rhombohedral yttrium borate (space group R-3c) by r2SCAN+U => V/N 12 Å^3/atom [measured: YBO3 (Cmcm): volume = 10.89 Å³/atom (diffraction)]
tetragonal OsLaGe3 (space group I4mm) by PBE => V/N 21 Å^3/atom
orthorhombic Zn2Ni5Lu12 (space group Imm2) by r2SCAN => V/N 22 Å^3/atom
hexagonal NaK2P (space group P63/mmc) by LAK => V/N 30 Å^3/atom
orthorhombic Pt3K2Se4 (space group Fmmm) by r2SCAN+rVV10 => V/N 25 Å^3/atom
cubic OsPa4Te3 (space group Im-3m) by r2SCAN => V/N 25 Å^3/atom
tetragonal barium triselenide (space group P-421m) by HSE06 => V/N 29 Å^3/atom [measured: volume = 28.15 Å³/atom (diffraction)]
triclinic Mo2VCrO6 (space group P1) by r2SCAN+U => V/N 11 Å^3/atom
orthorhombic PdBiO2Br (space group Cmcm) by r2SCAN+rVV10 => V/N 18 Å^3/atom
cubic Mn2Na2P3O9N (space group P213) by r2SCAN+rVV10 => V/N 12 Å^3/atom
monoclinic Co3Hg2O7 (space group Cm) by r2SCAN => V/N 16 Å^3/atom
monoclinic Ga2S3O10F2 (space group C2) by r2SCAN+rVV10 => V/N 13 Å^3/atom